Within BEEF-vdW, the (110) surface plane of L10 VPt (film 17.0 angstroms in thickness) is found to have a N(E) within ~0.2 eV of E_F of 1.010 states/eV per atom.
Hg incorporated on the Al sublattice in Mg4AlSn (space group P4/mmm, no. 123) (1 out of 4) was studied in r²SCAN, where its lattice parameter a equals 4.694 Å, its c-axis length equals 6.774 Å, its average distance from the impurity site to the 8 nearest atoms equals 2.876 Å and its ΔV_atom/V_atom equals -0.183 %.
Within HSEsol, the (110) surface plane of ScZrRh2 (space group Fm-3m, no. 225) (film 4.6 angstroms in thickness) (remark: doubtful: it includes the strain energy of another functional's geometry) is found to have a surface energy σ of 1.66 J m-2.
Within GGA-PBEsol, V4CoOs3 (space group Im-3m, no. 229) is found to have an elastic-constant Debye temperature T_D of 413.1 K and a maximum phonon frequency at Γ (simulation cell) of 290.3 cm^-1.
The neutral vanadium vacancy (site 1 of 2) in W2V2S7Se (space group Cm, no. 8) (24-atom simulation cell, with respect to the elemental phases) was studied in r²SCAN (remark: doubtful: it includes the strain energy of another functional's geometry), where its ΔE_f equals 5.18 eV.
Within HSE06, the (11-20) surface of SnGe3 (space group R-3) (15.5 Å film) is found to have a computed bandgap of 0.00 eV.
Within r²SCAN, the (010) surface plane of C54 titanium digermanide (space group Fddd, no. 70) (film 8.5 angstroms in thickness) is found to have an average nearest-neighbor distance ⟨d_NN⟩ of 2.587 Å, a slab thickness between the outermost nuclei of 7.552 Å and a closest atom–atom distance of 2.548 Å.
TaPd3 (space group P63/mmc, no. 194) was studied in SevenNet-l3i5 (machine-learned potential), where its E_f equals -0.42 eV per atom. As measured, TaPd3 (I4/mmm) has a formation enthalpy of -144.4 kJ/mol, or -0.3742 eV/atom (direct synthesis calorimetry at 1473 K).
Within GGA-PBEsol, Ag incorporated on the Zn sublattice (9-fold site) in Ba2Zn2Al (space group C2/m, no. 12) (1 out of 12) is found to have a lattice parameter a of 11.34 Å, a length of lattice vector b of 4.895 Å, a c-axis length of 11.44 Å, an average distance from the impurity site to the 2 nearest atoms of 2.660 Å and a ΔV_atom/V_atom of 0.549 %.
Within MS2, the (010) surface plane of MgCdZnS3 (space group Imm2, no. 44) (film 7.9 angstroms in thickness) is found to have an electron affinity (EA) of 3.63 eV.
Bi substituting for Ge in Sc4Ru7Ge6 (space group Im-3m) (1 in 12) was studied in HSE06, where its N(E) within ~0.4 eV of E_F equals 0.518 states/eV per atom.
AgTe3I (space group Pmna, no. 53) was studied in HSE06, where its computed largest E_g near the Fermi energy equals 1.739 eV and its computed gap between the highest occupied and lowest unoccupied levels equals 1.739 eV.
Within r²SCAN, LaY5Al4 (space group P4/mmm, no. 123) is found to have a mean atomic volume of 25.9 Å³/atom.
Sb incorporated on the P sublattice (next to 3 Al and 1 In) in InAl3P2As2 (space group P1, no. 1) (1 out of 12) was studied in r²SCAN, where its ΔE_sub equals 0.99 eV.
The (001) surface of Sc4TiSb5 (space group I4/mmm) (14.4 Å film) was studied in vdW-DF2 (remark: doubtful: it includes the strain energy of another functional's geometry), where its surface energy σ equals 0.43 J m-2.
Within PET-OMAD-S (machine-learned potential), SnCd3TeSe3 (space group Fmm2, no. 42) is found to have a mean atomic volume of 24.4 Å³/atom.
Within HSE06, Sc2Au3In (space group P-3m1, no. 164) is found to have a N(E) within ~0.4 eV of E_F of 0.401 states/eV per atom.
Within r²SCAN, As incorporated on the P sublattice in Ni8In2P (space group P4/mmm, no. 123) (1 out of 4) is found to have a ΔE_sub of 1.14 eV.
Within r²SCAN+SOC, the (110) surface plane of TaV5W4 (space group P4/mmm, no. 123) (film 8.7 angstroms in thickness) is found to have a WF of 4.84 eV.
Within TM, Ni substituting for Al in chalcopyrite CuAlS2 (space group I-42d) (1 in 8) is found to have a cell spin magnetic moment of 2.999 μ_B and a maximum local spin moment of 1.298 μ_B.
A (110)-oriented film of Nb3Au2 (roughly 10 angstroms thick) was studied in HSE06, where its N(E) within ~0.2 eV of E_F equals 0.532 states/eV per atom.
The (100) surface plane of Ag7Al (space group I4/mmm, no. 139) (film 4.0 angstroms in thickness) was studied in r²SCAN, where its N(E) within ~0.2 eV of E_F equals 0.319 states/eV per atom.
Within r²SCAN+rVV10, a sheet of PtS2 (space group Pbca) (4 layers) is found to have an electron affinity (EA) of 3.99 eV.
Within HSE06, a neutral Zn vacancy (next to 3 Pd, 4 Pt and 1 Zn) in Pt3Pd2Zn4 (space group P-3m1) (36-atom cell) is found to have a N(E) within ~0.4 eV of E_F of 0.260 states/eV per atom.